PBEsol+DMFT run on tetragonal Co4Hf5Ge in P4/mmm finished: calculated band gap = 0.00 eV
HSE06+D3(BJ) run on monoclinic AsS2 in C2/m finished: formation energy per atom = -0.14 eV per atom
PBEsol run on body-centered cubic lithium finished: atomic volume = 20.1 Å³/atom; vs observed: volume = 21.05 Å³/atom (20 K, diffraction)
PET-OMat-S (machine-learned potential) run on tetragonal Pt3Y2Ca in P4/mmm finished: minimum optical phonon frequency ω_min at the Γ point (imaginary modes negative) = 45.12 cm⁻¹
SevenNet-l3i5 (machine-learned potential) run on tetragonal SnTiBa2O6 in P4/mmm finished: atomic volume = 13.9 Å³/atom
PBEsol+DMFT run on orthorhombic Ni4Co3Fe in Immm finished: largest persistent d-electron local moment in the paramagnet = 2.237 μB, largest instantaneous d-electron local moment = 2.597 μB
PET-OMat-S (machine-learned potential) run on orthorhombic In4P2AsSb in Pmm2 finished: formation energy per atom = -0.17 eV per atom
r2SCAN run on trigonal Pb2SrTe3 in P-3m1, on the lattice of SrSn2Te3 finished: Debye temperature derived from elastic moduli = 193.7 K